Simulation summary

Yb-Mg-Sn compound YbMgSn (P31m), V_{Yb}^0 defect, relative to the pure elements, supercell of 27 atoms; MS-PBEl (remark: doubtful: it includes the strain energy of another functional's geometry); energy of formation: 2.8 eV
InSiTe3, V_{In}^0 defect in a sheet, periodic cell with 30 atoms; r²SCAN; vertical height h between the lowest and highest atoms: 3.913 angstrom; average outward breathing displacement of the defect's nearest neighbours: 0.054 angstrom; largest displacement of a host atom: 0.208 angstrom
CrSeBr (P3m1), sheet, 3 layers; rVV10 (remark: doubtful); ionization potential (IP): 5.0 eV
ordered Mg2.5Zn0.5Ga2 (P4/mmm); PBEsol; density of states within about 0.4 eV of the Fermi energy: 0.364 states/eV per atom
Y-Sc-In-Al compound YScInAl (F-43m); PBEsol; Poisson's ratio (Voigt–Reuss–Hill average): 0.328
Au3Ge (P63/mmc); r²SCAN (remark: doubtful: it includes the strain energy of another functional's geometry); ΔHf: 0.2 eV atom⁻¹
Sr-Au-Ag-Al compound Sr2AuAg3Al4 (P-4m2), Sr_{i}^0 defect, relative to the pure elements, supercell of 30 atoms; PBEsol; energy of formation: 2.7 eV
Ti-Mo-Al compound TiMo2Al (F-43m), Ga_{Al} defect, 1-in-16 replacement; OFR2 (remark: doubtful: it includes the strain energy of another functional's geometry); substitutional energy: 0.1 eV
Ni-Cu compound Ni3Cu (I4/mmm), V_{Ni}^0 defect (site 3 of 3), periodic cell with 32 atoms; r²SCAN; average outward breathing displacement of the defect's nearest neighbours: -0.022 angstrom; largest displacement of a host atom: 0.056 angstrom
Mg3Ga2SnO8 (magnesium gallium tin oxide) (Cm), V_{Ga}^0 defect (site 2 of 2), periodic cell with 28 atoms; r²SCAN; theoretical largest Eg near the Fermi energy: 2.114 eV; theoretical gap between the highest occupied and lowest unoccupied levels: 0.252 eV
Hf-Pd-Cu-Ga compound HfPdCuGa (F-43m), (110) surface, film thickness 6.6 Å; r2SCAN+SOC; surface energy per unit area: 1.7 J/m^2
SrMoO4 (strontium molybdenum oxide) (I41/amd); HSE06; atomic volume: 17 Å3/atom; vs expt.: SrMoO4 (I41/a): volume 14.64 Å³/atom (298 K, diffraction)
Na2LiScCl6 (R3), neutral Sc-on-Na antisite (site 2 of 2), 40-atom cell; r²SCAN; average outward breathing displacement of the defect's nearest neighbours: -0.175 angstrom; largest displacement of a host atom: 0.316 angstrom
U2Co2Al (P4/mbm), Mn substituting for Co, 1 in 12; PBEsol; density of states within about 0.4 eV of the Fermi energy: 1.844 states/eV per atom
ordered ReS1.5Se0.5 (P-1); rev-vdW-DF2; a-axis length: 6.441 angstrom; unit cell dimension b: 6.454 angstrom; c: 6.596 angstrom; mass per unit volume: 7.926 g cm⁻³; mean NN distance: 2.391 angstrom; mean spacing of neighbouring layers: 6.154 angstrom
Ti3Rh4Au (R-3m), (10-10) surface, 3.8 Å film; r²SCAN; surface energy per unit area: 2.1 J/m^2
ZrTi2Ir (Ama2); PET-OMat-S (machine-learned potential) (remark: doubtful: the cell is unstable against strain in DFT); Hill shear modulus: 28.78 GPa; modulus of elasticity (Hill average): 81.30 GPa; Poisson's ratio (Voigt–Reuss–Hill average): 0.412; polycrystalline longitudinal elastic wave velocity vl: 4.589 km s⁻¹; polycrystalline transverse sound velocity: 1.772 km s⁻¹; θD^el: 231.9 K
TiAlPt10P2 (I4/mmm); mBEEF; density of states within about 0.4 eV of the Fermi energy: 0.391 states/eV per atom; E_mix (ref. TiPt5P and AlPt5P, both P4/mmm): 1.276 meV/atom
Pt-Zn compound Pt5Zn (P4/mmm), (101) surface, film thickness 10.7 Å; r²SCAN; surface energy per unit area: 1.8 J/m^2
Sr-Ag-Zn compound Sr5Ag2Zn (Fmmm), Y_{Sr} defect (9-fold site), 1-in-20 replacement; r²SCAN; a-axis length: 11.96 angstrom; unit cell dimension b: 11.97 angstrom; c: 15.83 angstrom; average bond length at the dopant site (9 nearest neighbors): 3.495 angstrom; relative change in volume per atom: -1.633 %
SnS2 (tin sulfide) (I-42d), (110) surface, film thickness 10.1 Å; GW (G0W0 from PBEsol); theoretical VBM–CBM gap: 3.6 eV; vs expt.: bulk SnS2 (2H, P-3m1): band gap 2.2 eV (indirect)
ZrPd3Ge2 (zirconium palladium germanide) (Pmc21), Na_{Zr} defect, 1-in-4 replacement; optB88-vdW (remark: doubtful: it includes the strain energy of another functional's geometry); substitutional energy: 1.2 eV
Tl2ZrCl4Br2 (C2/m); r²SCAN; electron effective mass m*: 1.84 m_0
SrAuAs (P-6m2), neutral Au-on-As antisite, 24-atom cell, from the pure elements; vdW-DF2 (remark: doubtful: it includes the strain energy of another functional's geometry); energy of formation: 0.9 eV